Relaxed structures from a DFT study of interstitial Cr in CaF2 (Fm-3m)

They can include metastable forms and reference structures, such as a clean host or a free molecule. Learned potentials proposed many of the starting structures, and made any amorphous part.

A periodic cell (Ca39CrF78, charge -1, atomic moments summing to 4.1 μB), relaxed in r2SCAN:
118
Lattice="-8.1575 5.4383 8.1575 -8.1575 -8.1575 5.4383 8.1575 5.4383 8.1575" pbc="T T T"
F -1.408 -1.385 1.384
Ca -2.753 -0.045 2.757
F -4.096 -4.12 4.089
F -4.106 -1.412 4.101
F -1.394 -1.401 4.112
F -4.109 1.312 4.127
F -1.398 1.31 4.116
F 1.305 1.324 4.138
Ca -5.465 -5.451 5.461
Ca -2.731 -2.777 5.461
Ca -0.022 -0.062 5.48
Ca -5.462 -0.042 5.46
Ca -2.76 2.66 5.486
Ca 2.671 2.725 5.489
F -6.821 -1.397 6.728
F 1.039 3.828 6.734
F -6.846 -6.837 6.828
F -6.812 -4.109 6.775
F -4.081 -4.119 6.816
F -4.084 -1.399 6.789
F -1.384 -1.433 6.84
F -1.393 1.235 6.824
F -6.824 1.335 6.835
F -4.111 1.309 6.847
F -6.848 4.039 6.848
F 1.35 1.248 6.857
F -4.202 4.023 6.853
F 4.05 3.991 6.857
F -1.595 3.856 7.035
Ca -8.202 0.025 8.128
Ca -8.189 -5.521 8.156
Ca -5.399 -2.74 8.159
Ca -2.755 -0.062 8.198
Ca -0.052 2.512 8.23
Ca -5.495 2.638 8.228
Ca -8.178 5.395 8.188
Ca -2.967 5.37 8.287
F -6.785 -1.264 9.273
F -6.734 -4.217 9.358
F 1.301 4.06 9.44
F -4.069 -4.131 9.538
F -9.535 -1.381 9.464
F -4.041 -1.407 9.498
F -9.561 1.334 9.544
F -6.852 1.34 9.548
F 4.038 4.058 9.543
F -9.518 -4.149 9.553
F -1.354 -1.406 9.56
F -4.108 1.296 9.563
F -1.401 1.262 9.588
F 1.35 1.287 9.567
F -4.17 3.998 9.623
F -1.385 4.002 9.591
F -6.838 4.059 9.557
Ca -7.974 -2.729 10.48
Ca -2.738 -2.784 10.894
Ca -10.833 -0.07 10.933
Ca -0.003 -0.064 10.939
Ca -8.206 2.703 10.88
Ca -2.751 2.659 10.93
Ca 2.701 2.696 10.868
Ca -5.427 -0.124 11.005
Ca -5.507 5.41 10.961
Ca -0.061 5.394 10.98
F -5.885 -2.361 11.297
F 1.35 1.326 12.247
F -6.874 1.506 12.193
F 1.337 4.024 12.208
F -12.226 -1.391 12.286
F -3.764 -1.395 12.263
F -1.248 -1.402 12.281
F -9.548 1.319 12.286
F -1.354 1.316 12.278
F -4.046 1.367 12.265
F -1.41 4.027 12.296
F -6.836 4.086 12.282
F -4.113 4.059 12.289
F -4.13 6.767 12.295
F -1.401 6.761 12.33
F 1.329 6.751 12.359
Cr -8.428 -2.69 13.13
F -5.84 -0.408 13.247
Ca -5.381 -2.605 13.53
Ca -5.45 2.646 13.615
Ca -0.016 2.679 13.615
Ca -2.77 5.405 13.641
Ca -0.026 8.132 13.64
Ca -2.736 -0.017 13.651
Ca -8.024 0.128 13.684
F -12.366 -1.381 15.03
F -4.058 -1.404 15.05
F -1.385 -1.407 14.989
F -9.523 1.312 15.021
F -4.064 1.336 15.015
F -1.357 1.333 15.008
F -6.816 4.042 14.996
F -4.099 4.028 15
F -1.388 4.045 14.966
F -4.115 6.748 14.997
F -1.412 6.785 14.989
F -1.396 9.476 14.997
F -9.701 -1.491 15.117
F -6.773 1.432 15.089
F -6.949 -1.376 15.23
Ca -5.462 -0.049 16.328
Ca -2.745 2.675 16.347
Ca -10.91 -0.045 16.371
Ca -8.177 2.696 16.379
Ca -5.439 5.375 16.353
Ca -2.77 8.125 16.355
F -9.518 1.311 17.711
F -6.812 1.314 17.737
F -4.087 1.312 17.724
F -6.801 4.033 17.722
F -4.081 4.027 17.729
F -4.097 6.746 17.712
Ca -5.458 2.667 19.068
F -6.754 4.035 20.433

A periodic cell (Ca39CrF78, charge -1, atomic moments summing to 4.2 μB), relaxed in r2SCAN with forces of up to 0.11 eV/Å left:
118
Lattice="-8.1575 5.4383 8.1575 -8.1575 -8.1575 5.4383 8.1575 5.4383 8.1575" pbc="T T T"
F -1.369 -1.355 1.356
Ca -2.846 -0.001 2.713
F -4.084 -4.094 4.075
F -4.021 -1.435 4.14
F -1.365 -1.328 4.064
F -1.363 1.35 4.058
F -4.016 1.421 4.143
F 1.338 1.352 4.081
Ca -5.45 -0.005 5.311
Ca -5.465 -5.415 5.409
Ca -2.731 -2.725 5.449
Ca -0.019 -0.012 5.425
Ca -2.723 2.71 5.439
Ca 2.718 2.727 5.448
F 1.332 4.087 6.732
F -6.82 -6.812 6.786
F -6.812 -4.091 6.766
F -4.079 -4.092 6.796
F -6.805 -1.367 6.786
F -4.088 -1.358 6.785
F -1.357 -1.381 6.802
F -6.81 1.345 6.795
F -4.107 1.336 6.799
F -1.385 1.284 6.776
F 1.361 1.351 6.785
F -1.355 3.938 6.76
F -4.143 4.033 6.792
F -6.824 4.078 6.81
F 4.059 4.083 6.801
Ca -8.178 -5.485 8.118
Ca -5.417 -2.724 8.102
Ca -8.156 -0.005 8.13
Ca -2.744 -0.018 8.141
Ca -0.033 2.638 8.117
Ca -5.479 2.666 8.149
Ca -3.012 5.396 8.23
Ca 2.752 5.443 8.289
F -9.534 -4.122 9.447
F -6.743 -4.148 9.408
F -9.52 -1.377 9.432
F -6.752 -1.356 9.448
F 1.223 4.003 9.394
F 4.155 3.988 9.439
F -4.078 -4.073 9.522
F -4.074 -1.379 9.501
F -1.365 -1.353 9.521
F -9.509 1.339 9.522
F -6.809 1.347 9.515
F -4.074 1.343 9.503
F -1.375 1.337 9.505
F 1.363 1.351 9.508
F -6.825 4.087 9.505
F -1.438 4.057 9.46
F -4.194 4.011 9.584
Ca -8.102 -2.774 10.6
Ca -8.173 2.754 10.839
F 2.655 5.461 10.815
Ca -2.736 -2.717 10.891
Ca -10.844 -0.053 10.928
Ca -5.413 -0.005 10.869
Ca 0.009 0.012 10.87
Ca -2.715 2.725 10.865
Ca 2.711 2.83 10.863
Ca -5.484 5.438 10.911
Ca 0.127 5.442 10.922
F -12.332 -1.383 12.239
F -6.637 -1.377 12.214
F -1.34 -1.351 12.219
F -4.021 -1.344 12.219
F -6.74 1.44 12.198
F -4.067 1.382 12.226
F -1.353 1.372 12.207
F 1.354 1.351 12.213
F -9.522 1.469 12.216
F -6.811 4.085 12.244
F -4.076 4.096 12.247
F -1.368 4.089 12.207
F 1.279 3.985 12.314
F -4.102 6.796 12.25
F -1.375 6.816 12.304
F 1.272 6.892 12.329
Cr -8.597 -2.252 13.191
Ca -0.026 -2.717 13.593
Ca -2.693 0.025 13.557
Ca -8.114 0.346 13.597
Ca -0.027 2.695 13.604
Ca -5.404 2.759 13.608
Ca -2.71 5.442 13.585
Ca -0.035 8.184 13.623
F -6.95 -1.207 14.83
F -1.368 -1.377 14.939
F -3.995 -1.262 14.866
F -1.368 1.346 14.944
F -4.076 1.372 14.934
F -1.373 4.065 14.922
F -4.08 6.796 14.948
F -12.33 -1.342 15
F -9.528 1.389 15.01
F -6.735 1.464 15.017
F -6.801 4.109 14.96
F -4.075 4.097 14.964
F -1.362 6.787 14.974
F -1.385 9.523 14.967
F -9.59 -1.443 15.142
Ca -5.447 -0.129 16.309
Ca -10.886 -0.014 16.347
Ca -2.754 2.704 16.299
Ca -5.423 5.45 16.332
Ca -2.711 8.115 16.311
Ca -8.15 2.747 16.352
F -4.101 1.349 17.66
F -9.531 1.38 17.692
F -6.818 1.367 17.682
F -6.796 4.09 17.679
F -4.079 4.06 17.68
F -4.081 6.78 17.684
Ca -5.46 2.699 19.007
F -6.825 4.066 20.382

A periodic cell (Ca39CrF78, charge +4, atomic moments summing to 1.8 μB), relaxed in r2SCAN:
118
Lattice="-8.1575 5.4383 8.1575 -8.1575 -8.1575 5.4383 8.1575 5.4383 8.1575" pbc="T T T"
F -1.345 -1.375 1.341
Ca -2.656 -0.088 2.653
F -4.08 -4.079 4.081
F -1.354 -1.372 4.07
F -4.056 -1.322 4.056
F -1.415 1.327 4.05
F 1.334 1.379 4.073
F -4.297 1.574 4.303
Ca -2.702 -2.732 5.43
Ca 0.024 -0.023 5.407
Cr -5.438 2.72 5.439
Ca -2.4 2.72 5.439
Ca 2.719 2.719 5.439
Ca -5.442 -5.385 5.475
Ca -5.436 -0.318 5.45
F -6.579 1.584 6.588
F -4.293 1.587 6.59
F -6.579 3.865 6.576
F -4.292 3.867 6.572
F -6.801 -6.756 6.796
F -6.791 -4.02 6.807
F -4.09 -4.023 6.808
F -6.825 -1.299 6.848
F -4.052 -1.301 6.848
F -1.372 -1.34 6.784
F -1.411 1.327 6.83
F 1.336 1.351 6.783
F -1.412 4.111 6.832
F 1.335 4.058 6.805
F 4.105 4.06 6.804
Ca -8.136 -5.406 8.137
Ca 2.718 5.366 8.148
Ca -5.441 -2.724 8.227
Ca -8.218 -0.065 8.247
Ca -2.662 -0.063 8.245
Ca 0.021 2.688 8.181
Ca -5.434 2.725 8.478
F -6.822 -4.071 9.537
F -4.056 -4.07 9.532
F -9.568 -4.045 9.488
F -9.532 -1.378 9.537
F -1.348 -1.378 9.532
F -9.524 1.348 9.529
F -6.819 1.337 9.487
F -4.055 1.336 9.488
F -1.354 1.349 9.532
F 1.369 1.304 9.507
F 1.355 4.036 9.525
F 4.084 4.037 9.519
F -6.82 4.128 9.458
F -4.054 4.129 9.461
F -1.375 4.062 9.499
F -6.799 -1.352 9.561
F -4.076 -1.354 9.562
Ca 2.722 2.667 10.84
Ca -0.063 5.351 10.812
Ca -8.132 -2.696 10.909
Ca -2.743 -2.696 10.909
Ca -10.858 0.016 10.89
Ca -5.437 -0.039 10.937
Ca -0.018 0.014 10.885
Ca -8.181 2.71 10.891
Ca -2.697 2.708 10.897
Ca -5.437 5.511 10.886
F -9.511 -1.347 12.245
F -1.365 -1.347 12.245
F -9.521 1.364 12.238
F -6.8 1.361 12.235
F -4.077 1.358 12.242
F -1.358 1.356 12.236
F 1.359 1.36 12.235
F -6.792 4.089 12.177
F -4.086 4.088 12.176
F -1.367 4.067 12.23
F 1.339 4.114 12.211
F -4.054 6.818 12.23
F -1.308 6.765 12.206
F -12.215 -1.395 12.263
F -6.792 -1.369 12.298
F -4.084 -1.371 12.298
F 1.574 7.01 12.461
Ca -5.439 2.758 13.539
Ca -8.18 0.012 13.578
Ca -2.696 0.009 13.583
Ca -0.02 2.704 13.584
Ca -2.745 5.415 13.565
Ca -0.319 8.157 13.596
Ca -10.813 -2.631 13.663
Ca -0.061 -2.632 13.661
F -12.231 -1.315 14.948
F -9.524 1.371 14.941
F -1.353 1.371 14.944
F -6.801 4.074 14.912
F -4.076 4.07 14.914
F -1.344 4.096 14.94
F -4.054 6.79 14.936
F -6.821 -1.41 15.013
F -4.056 -1.41 15.016
F -9.501 -1.341 14.977
F -1.371 -1.344 14.974
F -6.82 1.385 14.989
F -4.055 1.382 14.989
F -1.306 6.764 14.987
F -1.304 9.55 14.985
Ca -5.44 -0.006 15.996
Ca -8.216 2.784 16.229
Ca -2.659 2.784 16.229
Ca -5.437 5.444 16.247
Ca -10.898 0.033 16.293
Ca -2.74 8.125 16.336
F -9.467 1.393 17.645
F -6.825 4.019 17.625
F -4.052 4.02 17.626
F -4.087 6.741 17.667
F -6.58 1.134 17.885
F -4.295 1.136 17.884
Ca -5.439 3.038 19.024
F -6.821 4.043 20.416

A periodic cell (Ca39CrF78, charge +2, atomic moments summing to 3.5 μB), relaxed in r2SCAN:
118
Lattice="-8.1575 5.4383 8.1575 -8.1575 -8.1575 5.4383 8.1575 5.4383 8.1575" pbc="T T T"
F -1.352 -1.371 1.353
Ca -2.696 -0.033 2.691
F -4.061 -1.409 4.042
F -4.107 1.322 4.046
F -4.073 -4.079 4.079
F -1.356 -1.354 4.082
F -1.335 1.352 4.067
F 1.352 1.376 4.089
Ca -5.438 -0.217 5.343
Ca -2.701 -2.729 5.43
Ca 0.027 -0.02 5.434
Cr -5.438 2.72 5.437
Ca -2.47 2.72 5.44
Ca 2.72 2.719 5.438
Ca -8.179 -8.125 5.467
Ca -5.438 -5.383 5.474
F -6.67 1.582 6.586
F -4.2 1.579 6.593
F -6.794 -6.767 6.806
F -6.799 -4.02 6.804
F -4.079 -4.022 6.804
F -1.358 -1.36 6.799
F -6.809 -1.281 6.794
F -4.065 -1.285 6.791
F -1.375 1.332 6.821
F 1.356 1.343 6.8
F -6.769 4.115 6.832
F -4.1 4.115 6.832
F -1.334 4.087 6.811
F 1.353 4.062 6.787
F 4.086 4.061 6.79
Ca -8.134 -5.423 8.137
Ca 2.719 5.391 8.118
Ca -5.437 -2.702 8.177
Ca -8.189 -0.023 8.194
Ca -2.686 -0.022 8.192
Ca 0.025 2.703 8.179
Ca -5.435 2.822 8.378
F -6.803 -4.062 9.515
F -4.071 -4.063 9.516
F -9.535 -4.049 9.493
F -9.517 -1.358 9.518
F -1.359 -1.36 9.515
F -6.797 -1.336 9.511
F -4.08 -1.335 9.512
F 1.36 1.302 9.51
F -9.511 1.359 9.524
F -6.805 1.379 9.468
F -4.07 1.374 9.469
F -1.364 1.358 9.526
F 1.364 4.049 9.513
F 4.076 4.049 9.51
F -1.363 4.066 9.507
F -6.813 4.128 9.568
F -4.057 4.124 9.573
Ca 2.72 2.665 10.842
Ca -0.023 5.405 10.847
Ca -8.131 -2.7 10.882
Ca -2.745 -2.699 10.882
Ca -10.858 0.011 10.886
Ca -5.439 -0.001 10.888
Ca -0.018 0.01 10.885
Ca -8.17 2.726 10.898
Ca -2.703 2.723 10.899
Ca -5.437 5.485 10.917
F -9.514 -1.363 12.231
F -6.793 -1.356 12.225
F -4.086 -1.359 12.225
F -1.362 -1.365 12.233
F -9.513 1.361 12.237
F -6.796 1.361 12.237
F -4.08 1.358 12.241
F -1.363 1.359 12.237
F 1.355 1.36 12.237
F 1.344 4.03 12.197
F -6.79 4.077 12.25
F -1.361 4.082 12.242
F -4.073 6.813 12.245
F -1.387 6.788 12.224
F 1.382 6.761 12.203
F -12.219 -1.31 12.277
F -4.083 4.075 12.251
Ca -10.853 -2.687 13.626
Ca -8.173 -0.004 13.575
Ca -2.705 -0.008 13.577
Ca -5.437 2.721 13.588
Ca -0.017 2.709 13.588
Ca -2.744 5.418 13.591
Ca -0.25 8.156 13.594
F -6.817 -1.407 14.901
F -4.062 -1.407 14.907
F -9.513 1.36 14.947
F -1.367 1.359 14.949
F -12.241 -1.331 14.96
F -9.511 -1.348 14.966
F -1.363 -1.349 14.964
F -6.806 1.344 15.007
F -4.071 1.343 15.009
F -6.797 4.056 14.961
F -4.077 4.055 14.965
F -1.354 4.077 14.956
F -4.069 6.78 14.957
F -1.34 6.768 14.98
F -1.383 9.524 14.968
Ca -5.441 -0.102 16.095
Ca -10.901 0.016 16.294
Ca -8.189 2.742 16.28
Ca -2.685 2.743 16.28
Ca -5.437 5.421 16.298
Ca -2.741 8.142 16.336
F -9.5 1.387 17.652
F -6.809 4.003 17.681
F -4.064 4.003 17.68
F -4.077 6.741 17.67
F -6.676 1.142 17.88
F -4.205 1.138 17.887
Ca -5.436 2.936 19.131
F -6.814 4.128 20.431

A periodic cell (Ca39CrF78, atomic moments summing to 3.8 μB), relaxed in r2SCAN:
118
Lattice="-8.1575 5.4383 8.1575 -8.1575 -8.1575 5.4383 8.1575 5.4383 8.1575" pbc="T T T"
F -1.328 -1.366 1.37
Ca -2.787 -0.008 2.746
F -4.068 -4.087 4.078
F -1.329 -1.373 4.085
F -1.329 1.346 4.088
F 1.381 1.346 4.094
F -3.985 -1.43 4.166
F -3.979 1.423 4.167
Ca -5.433 -5.426 5.428
Ca -5.401 -0.004 5.357
Ca 0.01 -0.028 5.427
Ca 2.744 2.719 5.45
Ca -2.699 -2.728 5.465
Ca -2.688 2.719 5.46
F -6.771 -6.814 6.803
F -6.778 -4.102 6.802
F -4.049 -4.101 6.805
F -6.775 -1.372 6.821
F -4.061 -1.369 6.812
F -1.333 -1.373 6.816
F -6.776 1.345 6.816
F -4.061 1.346 6.823
F -1.355 1.324 6.795
F 1.388 1.337 6.794
F -6.783 4.074 6.817
F -4.08 4.054 6.807
F -1.31 4.085 6.848
F 1.324 4.09 6.775
F 4.076 4.076 6.815
Ca -8.144 -5.488 8.149
Ca -5.397 -2.728 8.134
Ca -8.125 -0.001 8.139
Ca -2.724 -0.029 8.163
Ca 0.008 2.552 8.157
Ca -5.443 2.673 8.162
Ca -8.146 5.433 8.177
Ca -2.905 5.421 8.2
Ca 2.871 5.427 8.334
F 1.238 4.014 9.389
F -9.497 -4.101 9.511
F -6.751 -4.114 9.474
F -4.053 -4.089 9.525
F -9.51 -1.359 9.517
F -6.753 -1.358 9.496
F -4.065 -1.375 9.531
F -1.342 -1.362 9.533
F -9.489 1.339 9.513
F -6.783 1.34 9.537
F -4.058 1.344 9.532
F -1.355 1.329 9.533
F 1.395 1.342 9.535
F 4.212 3.973 9.471
F -6.778 4.069 9.521
F -1.375 4.082 9.482
F -4.113 4.042 9.553
Ca -8.105 -2.732 10.681
F 2.679 5.441 10.825
Ca -2.713 -2.718 10.894
Ca -10.888 0.014 10.862
Ca -5.406 -0.013 10.895
Ca 0.038 -0.011 10.898
Ca -8.146 2.738 10.855
Ca -2.697 2.719 10.89
Ca 2.744 2.833 10.889
Ca -5.442 5.428 10.908
Ca 0.186 5.427 11.018
F -12.212 -1.361 12.232
F -1.331 -1.359 12.24
F 1.38 1.344 12.239
F -9.523 1.371 12.214
F -6.76 1.384 12.226
F -4.055 1.363 12.241
F -1.331 1.366 12.232
F -6.775 4.064 12.247
F -4.052 4.078 12.246
F -1.331 4.075 12.234
F -4.06 6.791 12.245
F -1.332 6.793 12.236
F -6.772 -1.407 12.251
F -4.057 -1.363 12.253
F 1.325 3.974 12.357
F 1.321 6.89 12.357
Cr -8.288 -2.593 13.457
Ca -2.669 0.021 13.582
Ca -8.143 0.216 13.587
Ca -5.396 2.725 13.62
Ca 0.005 2.682 13.638
Ca -2.686 5.428 13.59
Ca 0 8.189 13.632
F -6.921 -1.274 14.824
F -3.948 -1.269 14.908
F -4.051 6.788 14.948
F -1.331 6.78 14.947
F -12.25 -1.356 14.986
F -9.496 -1.419 14.96
F -1.325 -1.377 14.962
F -1.345 1.34 14.979
F -9.501 1.365 14.988
F -6.756 1.391 14.985
F -4.064 1.362 14.961
F -6.777 4.084 14.965
F -4.05 4.083 14.963
F -1.344 4.062 14.966
F -1.359 9.524 14.97
Ca -5.412 -0.125 16.331
Ca -10.849 -0.017 16.339
Ca -8.124 2.726 16.35
Ca -2.729 2.697 16.312
Ca -5.401 5.433 16.328
Ca -2.671 8.115 16.303
F -4.061 1.35 17.684
F -9.508 1.364 17.692
F -6.779 1.364 17.68
F -6.773 4.081 17.687
F -4.06 4.062 17.678
F -4.061 6.779 17.682
Ca -5.431 2.695 19.02
F -6.768 4.056 20.401

A periodic cell (Ca39CrF78, charge -2, atomic moments summing to 3.8 μB), relaxed in r2SCAN:
118
Lattice="-8.1575 5.4383 8.1575 -8.1575 -8.1575 5.4383 8.1575 5.4383 8.1575" pbc="T T T"
F -1.364 -1.363 1.365
Ca -2.71 -0.023 2.744
F -4.133 -4.031 4.044
F -4.087 -1.362 4.08
F -1.37 -1.412 4.08
F -1.345 1.331 4.083
F -4.028 1.365 4.108
F 1.335 1.35 4.108
Ca -5.46 -5.372 5.421
Ca -2.766 -2.743 5.434
Ca -0.007 -0.085 5.415
Ca -5.418 0.026 5.428
Ca -2.64 2.723 5.474
Ca 2.669 2.789 5.582
F -0.527 3.62 6.318
F 1.369 1.202 6.744
F -9.417 -6.805 6.805
F -6.777 -6.788 6.805
F -6.798 -4.079 6.821
F -4.093 -4.055 6.809
F -1.376 -1.457 6.804
F -6.801 -1.353 6.812
F -4.094 -1.36 6.794
F -1.433 1.141 6.758
F -6.809 1.362 6.818
F -4.086 1.365 6.811
F -6.746 4.084 6.84
F -4.042 4.087 6.763
F 4.212 4.069 6.77
F 1.729 3.69 7.726
Ca -8.178 0.038 8.133
Ca -0.048 2.306 8.145
Cr -0.151 5.205 8.099
Ca -8.15 -5.472 8.168
Ca -5.428 -2.721 8.175
Ca -2.77 -0.048 8.189
Ca -5.446 2.663 8.178
Ca -8.125 5.442 8.184
Ca -3.004 5.45 8.327
F -1.969 3.472 8.508
F -9.569 -4.066 9.399
F -6.82 -1.266 9.379
F -6.772 -4.127 9.501
F -4.073 -4.102 9.523
F -4.079 -1.401 9.51
F -1.348 -1.41 9.521
F -9.582 -1.307 9.498
F 1.421 1.23 9.53
F -4.097 1.317 9.53
F -9.536 1.367 9.533
F -6.813 1.363 9.519
F 4.148 4.029 9.508
F -6.873 4.085 9.544
F -1.388 1.168 9.588
F -4.343 4.04 9.56
F 0.259 3.592 9.978
F 2.13 5.578 10.268
F -2.307 5.333 10.5
Ca -8.153 -2.67 10.601
Ca -2.644 2.887 10.762
Ca 2.546 2.912 10.779
Ca -2.678 -2.738 10.861
Ca -10.935 0.031 10.872
Ca 0.028 -0.026 10.917
Ca -8.17 2.704 10.852
Ca -5.399 -0.09 10.968
Ca -5.451 5.457 10.953
Ca -0.044 5.491 11.131
F -6.154 -2.277 11.56
F -3.819 -1.297 12.188
F -9.557 1.318 12.242
F -6.83 1.37 12.151
F -4.029 1.416 12.19
F -1.322 1.38 12.22
F 1.354 1.388 12.231
F -6.816 4.041 12.243
F -1.257 -1.373 12.251
F -12.24 -1.318 12.252
F -4.124 4.074 12.281
F -4.151 6.837 12.334
F -1.356 4.019 12.415
F 1.37 4.078 12.389
F -1.376 6.88 12.41
F 1.361 6.885 12.355
Ca -5.172 -2.606 13.586
Ca -8.107 0.127 13.637
Ca -2.655 0.066 13.565
Ca -5.432 2.64 13.58
Ca 0.007 2.71 13.632
Ca -2.755 5.43 13.585
Ca 0.026 8.209 13.642
F -5.922 -0.492 13.716
F -4.062 1.362 14.943
F -3.794 -1.327 14.978
F -12.346 -1.232 14.997
F -9.58 1.302 14.969
F -6.83 1.43 15.045
F -1.339 1.365 14.953
F -6.809 4.033 14.956
F -4.099 4.06 14.953
F -1.38 4.085 15.011
F -4.09 6.786 14.989
F -1.374 6.811 14.992
F -1.304 9.529 14.986
Ca -5.45 -0.181 16.16
Ca -8.171 2.687 16.348
Ca -2.769 2.701 16.293
Ca -5.419 5.388 16.311
Ca -2.718 8.14 16.325
Ca -10.881 -0.084 16.379
F -4.091 1.308 17.647
F -9.521 1.345 17.689
F -6.797 1.36 17.703
F -6.797 4.037 17.684
F -4.091 4.056 17.681
F -4.099 6.796 17.672
Ca -5.419 2.671 19.007
F -6.742 4.068 20.401

A periodic cell (Ca39CrF78, charge -4, atomic moments summing to 3.6 μB), relaxed in r2SCAN:
118
Lattice="-8.1575 5.4383 8.1575 -8.1575 -8.1575 5.4383 8.1575 5.4383 8.1575" pbc="T T T"
F -1.366 -1.293 1.346
Ca -2.72 0.039 2.696
F -4.112 1.231 4.044
F -4.157 -3.964 4.132
F -4.081 -1.366 4.06
F -1.358 -1.393 4.057
F -1.326 1.185 4.062
F 1.369 1.364 4.078
Ca -5.424 -5.516 5.412
Ca -5.472 0.024 5.437
Ca 0.039 0.015 5.44
Ca 2.723 2.695 5.444
Ca -8.15 -8.094 5.475
Ca -2.72 -2.698 5.458
Ca -2.724 2.551 5.454
F -0.584 3.306 5.478
F -4.891 3.268 5.568
F -6.76 -4.083 6.741
F -6.843 -6.729 6.837
F -4.071 -4.078 6.797
F -6.789 -1.359 6.776
F -4.08 -1.417 6.785
F -1.354 -1.411 6.785
F -4.103 1.158 6.814
F -1.326 1.177 6.807
F -6.835 1.328 6.808
F 1.393 1.345 6.811
F 1.578 4.074 6.805
F 4.121 4.12 6.781
F -2.716 3.263 7.602
Ca -0.178 2.929 7.949
Ca -5.266 2.907 7.971
Ca -5.462 -2.731 8.124
Ca -8.217 -0.046 8.204
Ca -2.718 0.006 8.158
Ca -2.723 5.43 8.237
Ca -8.341 -5.254 8.331
F -10.768 -4.839 8.747
F -8.723 -2.983 8.703
F -6.596 -4.11 9.5
F -4.027 -4.062 9.509
F -4.068 -1.355 9.497
F -1.358 -1.359 9.493
F -6.723 -1.298 9.49
F -6.774 1.416 9.48
F -4.077 1.371 9.478
F -1.36 1.37 9.464
F 1.34 1.416 9.469
F -9.458 1.555 9.463
F -6.807 4.122 9.526
F 1.368 4.125 9.51
F 4.08 4.155 9.496
F -4.099 4.071 9.705
F -1.329 4.07 9.694
Cr -11.021 -2.148 10.549
Ca -5.433 0.072 10.81
Ca -0.003 0.072 10.8
Ca -2.713 2.726 10.844
Ca -8.088 2.772 10.844
Ca 2.655 2.78 10.837
Ca -5.457 5.489 10.836
Ca 0.017 5.484 10.835
Ca -8.01 -2.718 10.876
Ca -2.722 -2.7 10.854
Ca -10.866 0.469 10.866
F -1.356 1.371 12.131
F -6.714 -1.26 12.211
F -4.08 -1.343 12.189
F -1.377 -1.344 12.191
F 1.238 -1.26 12.228
F -6.783 1.395 12.217
F -4.077 1.374 12.16
F 1.355 1.395 12.193
F -6.782 4.105 12.229
F 1.353 4.113 12.212
F -4.067 6.814 12.238
F -1.367 6.812 12.237
F 1.351 6.815 12.225
F -9.427 1.462 12.294
F -4.079 4.101 12.27
F -1.355 4.1 12.253
F -13.133 -2.877 13.112
F -8.669 -2.89 13.057
Ca -2.724 -0.03 13.536
Ca -5.462 -2.658 13.608
Ca -8.162 -0.068 13.576
Ca -5.455 2.729 13.567
Ca 0.043 2.725 13.559
Ca -2.722 5.465 13.578
Ca -0.005 8.126 13.604
F -4.106 1.337 14.737
F -1.313 1.316 14.674
F -1.307 4.146 14.82
F -4.084 -1.319 14.937
F -1.375 -1.332 14.936
F -6.799 1.366 14.934
F -6.79 4.078 14.947
F -4.114 4.117 14.873
F -4.061 6.821 14.949
F -1.379 6.827 14.95
F -1.417 9.562 14.931
F -12.228 -1.287 15.024
F -9.519 -1.289 15.021
F -6.76 -1.288 14.983
F -9.505 1.36 14.953
F 1.106 9.486 15.001
Ca -2.657 2.687 15.971
Ca -10.874 0.037 16.316
Ca -8.148 2.714 16.281
Ca -2.717 8.229 16.261
Ca -5.373 5.42 16.373
Ca -5.259 0.185 16.479
F -4.615 2.369 17.112
F -6.972 1.343 17.647
F -6.849 4.115 17.641
F -4.132 7.002 17.627
F -9.549 1.377 17.669
Ca -5.677 2.68 19.107
